First-principles data

| Formula | Space group | Case | Functional | Remark | Result | observed |
|---|---|---|---|---|---|---|
| Fe₂Co | P3̄m1, trigonal | +1.5% equibiaxial strain in (0001) | EAM (force field) | without LO-TO splitting | highest Γ-point phonon frequency 305 cm^-1 | - |
| Ga3AlSb4 | P-43m | at 2 GPa | DFT-r2SCAN | - | Tr(κ_L)/3 at room temperature 41.23 W/(m·K); isotopically pure lattice thermal conductivity κ_pure at room temperature, averaged over x, y and z 42.39 W/(m·K) | - |
| B20 NiSi | P213 | +2.4% uniaxial strain along [111] | DFT-PBEsol | - | density of states N(E) averaged over approximately E_F ± 0.2 eV 0.341 states/eV per atom; E(ε) − E(0) 3.989 meV per atom; uniaxial stress (+ tensile, − compressive) 4.508 GPa | - |
| Sn2PtS3Se3 | P3m1 | - | r2SCAN+rVV10 | - | E_form -0.49 eV per atom | - |
| TiV₂Ru | F4̄3m, cubic | - | AM05 | - | density of states N(E) averaged over approximately E_F ± 0.2 eV 1.129 states/eV per atom; average Fermi velocity 3.828 10⁵ m/s; G_VRH 74.48 GPa; VRH Young's modulus 200.7 GPa; C11 353.3 GPa; C12 151.4 GPa | - |
| TiMoWAl | P4mm | - | DFT-r2SCAN | - | E_form -0.22 eV per atom | - |
| open-framework Si (Si24) | Cmcm | +0.8% uniaxial strain along [010] | BEEF-vdW | - | V/N 22.0 Å³ per atom | unstrained Si (Fd-3m): volume 20.02 Å³/atom (300 K, diffraction) |
| Ag2InBSe4 | I-4 | - | DFT-PBEsol | without LO-TO splitting | highest Γ-point phonon frequency 536 cm^-1 | - |
| LuTl2InCl6 | R3 | on the lattice of ScTl2InCl6 | DFT-PBEsol | - | ⟨d_NN⟩ 2.712 Å; average Lu-site bond length (6 nearest neighbors) 2.563 Å | - |
| SrAl₂SnSi | I4mm, tetragonal | - | SCAN+rVV10 | - | V/N 23.2 Å³ per atom | - |
| Hf2TaMoC4 | I4/mmm | - | DFT-HSE06 | - | density of states N(E) averaged over approximately E_F ± 0.2 eV 0.246 states/eV per atom | - |
| Sr2LuPO6 | Fm-3m | - | AM05 | - | E_form -3.03 eV per atom | - |
| Ta₄V₃ | P6/mmm, hexagonal | - | BLYP | - | density of states N(E) averaged over approximately E_F ± 0.4 eV 1.079 states/eV per atom | - |
| La₂S₂HF | P6̄m2, hexagonal | - | DFT-PBEsol | - | low-frequency dielectric constant 17.2 | - |
| Co₂PdPt₅ | I4/mmm, tetragonal | [001] axis strained by +2.4%, remaining dimensions unchanged | AM05 | - | magnetic moment 0.75 μB per atom | - |
| CdO | R3m | +2% uniaxial strain along [0001], other dimensions held | DFT-HSE06 | - | calculated E_gap 1.05 eV | unstrained CdO (Fm-3m): optical gap 2.5 eV |
| MoSnO₄ | P2₁3, cubic | - | DFT-HSE06 | - | V/N 18.0 Å³ per atom | - |
| Mn3AgAs | P-4m2 | - | DFT (LDA) | - | V/N 17.1 Å³ per atom | - |
| FeSi (iron monosilicide) | Pm3̄m, cubic | +1% equibiaxial strain in (001) | DFT (LDA) | doubtful | average Fermi velocity 1.755 10⁵ m/s | - |
| cubic CsYbCl₃ | - | uniaxial strain ε = +1.6% along [110] | DFT-r2SCAN | - | lowest optical-branch frequency at the BZ center (negative for an imaginary mode) 39.74 cm^-1 | - |
| GaAlPSb | Pmc21 | - | DFT-PBEsol | - | G_VRH 36.48 GPa; VRH Young's modulus 92.40 GPa; ν_H 0.266; hardness (Vickers, empirical estimate) 5.509 GPa; polycrystalline longitudinal sound velocity 5.178 km s⁻¹ | - |
| Cl (chlorine) | Cmce, orthorhombic | - | rVV10 | without LO-TO splitting | highest Γ-point phonon frequency 435 cm^-1 | highest zone-centre phonon 540 cm⁻¹ (15 K, Raman spectroscopy) |
| HfTiS₂Se₂ | C2/m, monoclinic | - | DFT-HSE06 | doubtful: it includes the strain energy of another functional's geometry | E_form -1.50 eV per atom | - |
| Pd3HgO6 | Cmmm | on the lattice of Pd3ZnO6 | DFT-HSE06 | - | calculated E_gap 1.25 eV | - |
| ordered In₀.₂Ga₀.₈P | I4̄, tetragonal | - | PET-OMAD-S (machine-learned potential) | - | E_form -0.36 eV per atom | - |
| RuAl (ruthenium aluminide) | R3̄m, rhombohedral | - | DFT-r2SCAN | - | V/N 13.3 Å³ per atom | RuAl (Pm-3m): volume 13.39 Å³/atom (diffraction) |
| In₃Al₂As₃Sb₂ | R3m, rhombohedral | -1.5% equibiaxial strain in (101̄0) | MACE-MPA-0 (machine-learned potential) | without LO-TO splitting | highest Γ-point phonon frequency 332 cm^-1 | - |
| MgCd2S2Te | P3m1 | - | DFT (LDA) | - | K_0 55 GPa | - |
| rock-salt barium telluride | Fm3̄m, cubic | +3% equibiaxial strain in (110) | LAK | - | E(ε) − E(0) 13.74 meV per atom; average in-plane stress (σ_xx + σ_yy)/2 (tensile > 0) 1.574 GPa | - |
| Ti2SiMoC4 | P3m1 | - | mBEEF | - | density of states N(E) averaged over approximately E_F ± 0.2 eV 0.261 states/eV per atom | - |
| corundum-type manganese(III) oxide | - | - | LAK | - | density of states N(E) averaged over approximately E_F ± 0.2 eV 0.343 states/eV per atom; spin polarization ratio near the Fermi energy 100 %; maximum local spin moment 3.883 μB | Mn2O3 (Pbca): ordered moment 3.5 μB (for Mn, 2 K, neutron powder diffraction) |
| ordered Pb₂Ge₁.₅Si₁.₅ | Imm2, orthorhombic | - | HISS | - | density of states N(E) averaged over approximately E_F ± 0.2 eV 0.095 states/eV per atom | - |